DFT results

crystal & symmetry & system & theory & remark & result & observed \\
\hline
monoclinic KLaRu$_2$O$_6$ & C2/m & - & optB88-vdW & - & largest spin moment on one atom 1.263 μB & - \\
cubic Np$_3$Te$_4$ & I$\bar{4}$3d & - & HSE06 & - & largest spin moment on one atom 3.930 μB & - \\
calcite-type iron(III) borate & - & -2% strain applied along the [0001] axis & r²SCAN+rVV10 & - & largest spin moment on one atom 4.105 μB & unstrained FeBO3 (R-3c): ordered moment 4.7 μB (for Fe, 77 K) \\
W6Co6C & Fd-3m & - & PBE & - & largest spin moment on one atom 0.270 μB & - \\
monoclinic Au$_2$Co$_2$TeO$_6$ & C2/m & (010) in-plane biaxial strain of +1.5% & r²SCAN & - & largest spin moment on one atom 2.670 μB; mean in-plane stress, positive in tension 3.328 GPa & - \\
rhombohedral Pb$_2$CoTeO$_6$ & R$\bar{3}$ & - & HSE06 & - & largest spin moment on one atom 2.748 μB & Pb2CoTeO6 (monoclinic ordered double perovskite, P21/c): ordered moment 2.43 μB (for Co, 5 K, neutron powder diffraction) \\
monoclinic ordered CaCuCrTe$_{0.5}$S$_{2.5}$ & Pm & - & HSE06 & - & largest spin moment on one atom 3.117 μB & - \\
UFeS3 & Cmcm & - & HSE06 & doubtful: it relaxed to a cell whose proportions differ from the given one's by over 8% & largest spin moment on one atom 3.520 μB & - \\
rhombohedral Sc$_2$MnVO$_6$ & R3 & - & r²SCAN & - & largest spin moment on one atom 4.004 μB & - \\
tetragonal CrPt$_2$In & P4/mmm & (001) in-plane biaxial strain of -2.4% & PBEsol & - & largest spin moment on one atom 3.413 μB; energy relative to the unstrained cell 14.05 meV/atom; mean in-plane stress, positive in tension -6.030 GPa & - \\
monoclinic H$_4$CrO$_2$Cl$_2$ & C2/m & collinear up-up-down state & LDA & - & largest spin moment on one atom 3.639 μB; energy relative to the parallel start -21.23 meV per Cr atom & - \\
monoclinic nickel hexathiohypodiphosphate (NiPS$_3$) & C2/m & +1% strain applied along the [100] axis & LDA & - & largest spin moment on one atom 0.956 μB & unstrained NiPS3 (monoclinic layered honeycomb, C2/m): ordered moment 1.05 μB (for Ni, quoted from earlier experiment) \\
monoclinic NiVO$_4$ & C2/m & +3% strain applied along the [010] axis & HSE06 & - & largest spin moment on one atom 0.943 μB & - \\
BaLaFeSnO6 & Pc & - & CAM-B3LYP & not the ground state & largest spin moment on one atom 4.180 μB & - \\
monoclinic TiV$_3$O$_8$ & Pm & [100], [010] shear strain component = +1.2% & r²SCAN & - & largest spin moment on one atom 1.082 μB; energy relative to the unstrained cell 0.225 meV/atom; shear stress 0.260 GPa & - \\
tetragonal EuAgTeF & P4/nmm & lattice fixed to that of EuAgSeF & HSE06 & - & largest spin moment on one atom 6.707 μB & - \\
tetragonal Sr$_2$CrTaO$_6$ & P4/mbm & - & PBEsol+U & not the ground state & largest spin moment on one atom 2.729 μB & - \\
trigonal SrFe$_2$O$_6$ & P$\bar{3}$1m & - & optB86b-vdW+SOC & not the ground state & largest spin moment on one atom 2.219 μB; largest orbital moment on one atom, in size 0.004 μB & - \\
trigonal neptunium trihydride (NpH$_3$) & P$\bar{3}$m1 & (0001) in-plane biaxial strain of +3.6% & LDA & doubtful: the result may have an error that comes from the set-up or the analysis & largest spin moment on one atom 2.793 μB & - \\
triclinic CuMnO$_2$ & P$\bar{1}$ & +1% strain applied along the [100] axis & PBEsol & - & largest spin moment on one atom 3.481 μB; energy relative to the unstrained cell 0.568 meV/atom; uniaxial stress, positive in tension 1.823 GPa & unstrained CuMnO2 (triclinic low-temperature crednerite (C-1 setting), P-1): ordered moment 3.03 μB (for Mn, 4 K, neutron powder diffraction) \\
monoclinic VTiSe$_3$Te & Pm & - & HSE06+D3(BJ) & - & largest spin moment on one atom 1.721 μB & - \\
hexagonal MoClI$_3$ & P6$_3$mc & lattice fixed to that of HfClI$_3$ & B1WC & - & largest spin moment on one atom 1.568 μB & - \\
monoclinic InFeI$_3$ & C2/m & - & HSE06 & - & largest spin moment on one atom 3.525 μB & - \\
β-uranous-uranic oxide & - & - & HSE06 & - & largest spin moment on one atom 0.867 μB & - \\
tetragonal ScCoC & P4$_2$/mmc & AFM, alternating (100) planes & PBEsol & doubtful & largest spin moment on one atom 0.597 μB & - \\
Sr2MnBr6 & R-3 & - & vdW-DF-C09 & - & largest spin moment on one atom 4.606 μB & - \\
monoclinic V$_4$CdO$_{10}$ & C2/m & - & r²SCAN & - & largest spin moment on one atom 0.950 μB & - \\
rhombohedral AgNi$_2$IO$_6$ & R3 & - & vdW-DF-cx & not the ground state & largest spin moment on one atom 1.581 μB & - \\
monoclinic C$_{16}$H$_{28}$CuN$_2$O$_2$ & C2/c & (100) in-plane biaxial strain of -0.75% & r²SCAN+D4 & - & largest spin moment on one atom 0.614 μB & - \\
tetragonal CsK$_2$RhO$_2$ & I4/mmm & (001) in-plane biaxial strain of +3% & vdW-DF-cx & - & largest spin moment on one atom 1.271 μB & - \\
triclinic Sr$_3$PbCu$_2$O$_6$ & P1 & C2 ordering & optB88-vdW & doubtful & largest spin moment on one atom 0.000 μB & - \\
triclinic C$_{14}$H$_{16}$Cu$_2$N$_8$S$_4$ & P$\bar{1}$ & under an applied pressure of 2 GPa & MN15 & - & largest spin moment on one atom 0.496 μB & - \\